At the DFT (r2SCAN) level, V<sub>3</sub>Cr<sub>4</sub> [R-3, #148] shows a length of lattice vector a of 10.79 angstrom, a c-axis lattice parameter of 4.995 angstrom, a crystallographic density D<sub>x</sub> of 7.144 g/cm³, an average nearest-neighbor distance of 2.480 angstrom, a shortest Cr nearest-neighbour distance of 2.474 angstrom and a longest Cr bond length in the first coordination shell of 2.522 angstrom. At the hybrid DFT (HSE06) level, ordered Ta<sub>1.5</sub>Nb<sub>0.5</sub>O<sub>5</sub> [Cm, #8] (-0.8% biaxial strain in the (001) plane) shows a length of lattice vector a of 7.604 angstrom, a b lattice parameter of 7.632 angstrom, a c-axis lattice parameter of 6.822 angstrom, a crystallographic density D<sub>x</sub> of 6.957 g/cm³, an average nearest-neighbor distance of 1.912 angstrom and a shortest O nearest-neighbour distance of 1.864 angstrom. At the hybrid DFT (HSE06) level, ordered Mg<sub>0.5</sub>Hg<sub>0.5</sub>Te [Pmn2<sub>1</sub>, #31] (+1.5% uniaxial strain along [010]) shows a length of lattice vector a of 4.619 angstrom, a b lattice parameter of 9.317 angstrom, a c-axis lattice parameter of 6.449 angstrom, a crystallographic density D<sub>x</sub> of 5.745 g/cm³, an average nearest-neighbor distance of 2.812 angstrom and a shortest Hg nearest-neighbour distance of 2.840 angstrom. At the DFT (r2SCAN) level, 4H hexagonal elemental silver (-3% uniaxial strain along [0001]) shows a length of lattice vector a of 2.924 angstrom, a crystallographic density D<sub>x</sub> of 10.42 g/cm³ and a mean transverse normal strain of 1.151 %. When unstrained Ag (P63/mmc) is measured, a = 2.886, c = 10 Å (diffraction). When unstrained Ag (cubic close-packed, Fm-3m) is measured, the density is 10.5 g/cm³. According to DFT (r2SCAN), TiNiAl<sub>2</sub> [P4/mmm, #123] has a length of lattice vector a of 2.846 angstrom, a c-axis lattice parameter of 6.825 angstrom, a crystallographic density D<sub>x</sub> of 4.822 g/cm³ and an average nearest-neighbor distance of 2.560 angstrom. According to DFT (r2SCAN), PbSnZnSe<sub>3</sub> [Imm2, #44] has a length of lattice vector a of 4.022 angstrom, a b lattice parameter of 5.995 angstrom, a c-axis lattice parameter of 12.71 angstrom, a crystallographic density D<sub>x</sub> of 6.805 g/cm³ and an average nearest-neighbor distance of 2.750 angstrom. According to r2SCAN+D3(BJ), TeSe<sub>3</sub>O<sub>8</sub> [Pm, #6] (+1% uniaxial strain along [010]) has a length of lattice vector a of 4.486 angstrom, a b lattice parameter of 5.179 angstrom, a c-axis lattice parameter of 7.406 angstrom, a crystallographic density D<sub>x</sub> of 4.753 g/cm³, an average nearest-neighbor distance of 1.721 angstrom and a shortest Se nearest-neighbour distance of 1.628 angstrom. At the DFT (r2SCAN) level, Al<sub>7</sub>Sb<sub>5</sub>As<sub>2</sub> [R3m, #160] shows a length of lattice vector a of 4.272 angstrom, a c-axis lattice parameter of 73.31 angstrom, a crystallographic density D<sub>x</sub> of 4.073 g/cm³, an average nearest-neighbor distance of 2.586 angstrom, a shortest Sb nearest-neighbour distance of 2.640 angstrom and a longest Sb bond length in the first coordination shell of 2.671 angstrom. According to DFT (r2SCAN), Y2Co4Si3P [P4mm] (+2% uniaxial strain along [110]) has a length of lattice vector a of 3.905 angstrom, a c-axis lattice parameter of 9.443 angstrom, a crystallographic density D<sub>x</sub> of 6.099 g/cm³, an average nearest-neighbor distance of 2.395 angstrom, a shortest P nearest-neighbour distance of 2.226 angstrom and a longest P bond length in the first coordination shell of 2.457 angstrom. According to DFT (PBEsol), Cd<sub>3</sub>Y<sub>4</sub>Fe<sub>2</sub> [P2/m, #10] (spins ferromagnetic) has a length of lattice vector a of 7.296 angstrom, a b lattice parameter of 3.600 angstrom, a c-axis lattice parameter of 7.982 angstrom, a crystallographic density D<sub>x</sub> of 6.721 g/cm³, an average nearest-neighbor distance of 2.709 angstrom and a conventional-cell β of 108.5 deg. At the r2SCAN+D3(BJ) level, 1T-titanium(IV) sulfide (-2% uniaxial strain along [0001]) shows a length of lattice vector a of 3.408 angstrom, a c-axis lattice parameter of 5.571 angstrom, a crystallographic density D<sub>x</sub> of 3.319 g/cm³, an average nearest-neighbor distance of 2.414 angstrom, a shortest S nearest-neighbour distance of 2.414 angstrom and a longest S bond length in the first coordination shell of 2.414 angstrom. Experiment gives unstrained TiS2 (CdI2 type, P-3m1) a = 3.41 Å. Experiment gives unstrained TiS2 (P-3m1) a density of 3.22 g/cm³ (approximate). At the DFT (r2SCAN) level, TiCr5Ga2 [P-4m2] shows a length of lattice vector a of 4.650 angstrom, a c-axis lattice parameter of 4.583 angstrom and a crystallographic density D<sub>x</sub> of 7.496 g/cm³. According to r2SCAN+rVV10, Ge3Si6C5 [R3m] has a length of lattice vector a of 2.931 angstrom, a c-axis lattice parameter of 72.53 angstrom, a crystallographic density D<sub>x</sub> of 4.123 g/cm³, an average nearest-neighbor distance of 1.986 angstrom, a shortest C nearest-neighbour distance of 1.519 angstrom and a longest C bond length in the first coordination shell of 1.944 angstrom. According to DFT (r2SCAN), SnSi<sub>6</sub>C<sub>2</sub>Ge<sub>5</sub> [R3m, #160] (at 4.5 GPa) has a length of lattice vector a of 3.706 angstrom, a c-axis lattice parameter of 63.95 angstrom, a crystallographic density D<sub>x</sub> of 4.418 g/cm³, an average nearest-neighbor distance of 2.174 angstrom, a shortest Si nearest-neighbour distance of 1.871 angstrom and a longest Si bond length in the first coordination shell of 2.352 angstrom. At the DFT (PBEsol) level, cadmium metasilicate [P2<sub>1</sub>/c, #14] shows a length of lattice vector a of 6.974 angstrom, a b lattice parameter of 7.281 angstrom, a c-axis lattice parameter of 15.06 angstrom, a crystallographic density D<sub>x</sub> of 4.930 g/cm³, an average nearest-neighbor distance of 1.745 angstrom and a conventional-cell β of 95.00 deg. Experiment gives it a = 6.946, b = 7.256, c = 15.07 Å (on the paper's own axes) and a density of 4.928 g/cm³. According to r2SCAN+D3(BJ), TaPt2Se3Te3 [Cm] (at 4 GPa) has a length of lattice vector a of 18.83 angstrom, a b lattice parameter of 3.731 angstrom, a c-axis lattice parameter of 5.797 angstrom, a crystallographic density D<sub>x</sub> of 9.714 g/cm³, an average nearest-neighbor distance of 2.554 angstrom and a shortest Ta nearest-neighbour distance of 2.450 angstrom. According to DFT (r2SCAN), orthorhombic-I hafnia has a length of lattice vector a of 5.040 angstrom, a b lattice parameter of 9.970 angstrom, a c-axis lattice parameter of 5.206 angstrom, a crystallographic density D<sub>x</sub> of 10.69 g/cm³, an average nearest-neighbor distance of 2.069 angstrom and a shortest Hf nearest-neighbour distance of 2.035 angstrom. Experiment gives it a = 5.06, b = 10.017, c = 5.228 Å (diffraction, on the paper's own axes). Experiment gives HfO2 (phase not stated) a density of 10.108 g/cm³ (X-ray diffraction). At the hybrid DFT (HSE06) level, Na<sub>3</sub>GaI<sub>4</sub> [I4/mmm, #139] (-3% uniaxial strain along [110]) shows a length of lattice vector a of 6.490 angstrom, a c-axis lattice parameter of 13.10 angstrom, a crystallographic density D<sub>x</sub> of 3.894 g/cm³, an average nearest-neighbor distance of 3.236 angstrom, a shortest Na nearest-neighbour distance of 3.221 angstrom and a longest Na bond length in the first coordination shell of 3.275 angstrom. According to DFT (r2SCAN), hexagonal Laves phase YOs<sub>2</sub> has a length of lattice vector a of 5.272 angstrom, a c-axis lattice parameter of 8.916 angstrom, a crystallographic density D<sub>x</sub> of 14.53 g/cm³, an average nearest-neighbor distance of 2.769 angstrom, a shortest Y nearest-neighbour distance of 3.100 angstrom and a longest Y bond length in the first coordination shell of 3.284 angstrom. Experiment gives it a = 5.307, c = 8.786 Å (MgZn2 type (C14)). According to DFT (r2SCAN), BaGe<sub>2</sub>O<sub>3</sub> [C2/c, #15] (at 2 GPa) has a length of lattice vector a of 5.234 angstrom, a c-axis lattice parameter of 7.901 angstrom, a crystallographic density D<sub>x</sub> of 5.064 g/cm³, an average nearest-neighbor distance of 2.004 angstrom and a mean distance between the germanium site and the 3 closest atoms of 1.896 angstrom. At the DFT (PBEsol) level, Pr<sub>2</sub>Zr<sub>2</sub>O<sub>5</sub>S<sub>2</sub> [I4/mmm, #139] (+1.5% biaxial strain in the (001) plane) shows a length of lattice vector a of 4.022 angstrom, a c-axis lattice parameter of 23.54 angstrom, a crystallographic density D<sub>x</sub> of 5.305 g/cm³, an average nearest-neighbor distance of 2.274 angstrom, a shortest O nearest-neighbour distance of 1.953 angstrom and a longest O bond length in the first coordination shell of 2.083 angstrom. According to DFT (r2SCAN), La<sub>2</sub>NiCuSi<sub>4</sub> [Amm2, #38] (+1.2% biaxial strain in the (001) plane) has a length of lattice vector a of 4.151 angstrom, a b lattice parameter of 4.301 angstrom, a c-axis lattice parameter of 16.65 angstrom, a crystallographic density D<sub>x</sub> of 5.726 g/cm³, an average nearest-neighbor distance of 2.557 angstrom and a shortest Cu nearest-neighbour distance of 2.374 angstrom. According to DFT (PBEsol), ThCr2Si2-type BaPd<sub>2</sub>As<sub>2</sub> [I4/mmm, #139] (at 4.5 GPa) has a length of lattice vector a of 4.383 angstrom, a c-axis lattice parameter of 10.20 angstrom, a crystallographic density D<sub>x</sub> of 8.473 g/cm³, an average nearest-neighbor distance of 2.693 angstrom, a shortest Ba nearest-neighbour distance of 3.358 angstrom and a longest Ba bond length in the first coordination shell of 3.808 angstrom. In experiments on BaPd2As2 (high-temperature form, ThCr2Si2 type, I4/mmm) at ambient pressure, a = 4.486, c = 10.315 Å. At the DFT (PBEsol) level, Fe<sub>4</sub>NiGa<sub>2</sub> [R-3m, #166] shows a length of lattice vector a of 4.006 angstrom, a c-axis lattice parameter of 17.54 angstrom, a crystallographic density D<sub>x</sub> of 8.614 g/cm³, an average nearest-neighbor distance of 2.428 angstrom, a shortest Fe nearest-neighbour distance of 2.364 angstrom and a longest Fe bond length in the first coordination shell of 2.895 angstrom.